{"compound": "TaVW", "space_group": "Imma", "method": "r²SCAN", "energy of formation [eV per atom]": -0.14}
{"compound": "Ca2NiIrO6", "space_group": "P21/c", "method": "r²SCAN+U", "energy of formation [eV per atom]": -2.03}
{"compound": "CuPd3Sr2Zn4", "space_group": "P-4m2", "method": "r²SCAN", "energy of formation [eV per atom]": -0.47}
{"compound": "Bi2ClS4Sb", "space_group": "C2/m", "method": "r²SCAN+rVV10", "energy of formation [eV per atom]": -0.53}
{"compound": "Hf2Ni3P3", "space_group": "Pnma", "method": "r²SCAN", "energy of formation [eV per atom]": -1.06}
{"compound": "Sr2MnGeSe5", "space_group": "Cmc21", "method": "r²SCAN+rVV10", "energy of formation [eV per atom]": -1.34}
{"compound": "CuMnPt2", "space_group": "I4/mmm", "method": "r²SCAN", "energy of formation [eV per atom]": -0.49}
{"compound": "GaRhSr2", "space_group": "R3m", "method": "r²SCAN+rVV10", "energy of formation [eV per atom]": -0.49}
{"compound": "AgMg5Rh2", "space_group": "Pbam", "method": "r²SCAN", "energy of formation [eV per atom]": -0.30}
{"compound": "Hf6Si2B", "space_group": "P-62m", "method": "r²SCAN", "energy of formation [eV per atom]": -0.65}
{"compound": "NaP2TeO8", "space_group": "C2/m", "method": "r²SCAN", "energy of formation [eV per atom]": -1.88}
{"compound": "CoTi5", "space_group": "P63/mmc", "method": "r²SCAN", "energy of formation [eV per atom]": -0.04}
{"compound": "Cl2Cs6Pt", "space_group": "Pnnm", "method": "r²SCAN+rVV10", "energy of formation [eV per atom]": -0.99}
{"compound": "Ba3O9Pt2", "space_group": "R-3c", "method": "r²SCAN", "energy of formation [eV per atom]": -1.62}
{"compound": "CaGa3LaOS6", "space_group": "P21", "method": "r²SCAN", "energy of formation [eV per atom]": -1.68}
{"compound": "Br6GaIn2Pu", "space_group": "R3", "method": "r²SCAN+rVV10", "energy of formation [eV per atom]": -1.12}
{"compound": "Al4Li3Rh2", "space_group": "P-3m1", "method": "r²SCAN", "energy of formation [eV per atom]": -0.64}
{"compound": "InZn7", "space_group": "Fm-3m", "method": "r²SCAN", "energy of formation [eV per atom]": 0.10}
{"compound": "GaPtRhTi", "space_group": "I-4m2", "method": "r²SCAN", "energy of formation [eV per atom]": -0.94}
{"compound": "AsSb3Sn2Zn2", "space_group": "C2", "method": "r²SCAN+rVV10", "energy of formation [eV per atom]": -0.11}
{"compound": "CaLaZn4", "space_group": "Immm", "method": "r²SCAN", "energy of formation [eV per atom]": -0.34}
{"compound": "Au2IrSc4", "space_group": "R-3m", "method": "r²SCAN", "energy of formation [eV per atom]": -0.79}
{"compound": "Bi5CaIn2", "space_group": "I4/mmm", "method": "r²SCAN+rVV10", "energy of formation [eV per atom]": -0.15}
{"compound": "As2HfO8Sr", "space_group": "P-3", "method": "r²SCAN", "energy of formation [eV per atom]": -2.36}
{"compound": "In2PdY", "space_group": "I4mm", "method": "r²SCAN", "energy of formation [eV per atom]": -0.77}
{"compound": "CrB-type NiZr", "method": "r²SCAN", "energy of formation [eV per atom]": -0.46, "measured": "formation enthalpy -97.1 kJ/mol (powder, calorimetry)"}
{"compound": "Cl4LiNaPb", "space_group": "Imma", "method": "r²SCAN+rVV10", "energy of formation [eV per atom]": -1.79}
{"compound": "NSbU", "space_group": "P4/nmm", "method": "r²SCAN", "energy of formation [eV per atom]": -1.18}
{"compound": "PbPuCl6", "space_group": "R-3", "method": "r²SCAN+U", "energy of formation [eV per atom]": -1.77}
{"compound": "B2Ca3Co7", "space_group": "R-3m", "method": "r²SCAN", "energy of formation [eV per atom]": -0.01}
{"compound": "Ba4LaNb3O15Ti", "space_group": "P3m1", "method": "r²SCAN", "energy of formation [eV per atom]": -3.27}
{"compound": "AlCa6Cr3O24Si6", "space_group": "C2/c", "method": "r²SCAN+U", "energy of formation [eV per atom]": -3.21}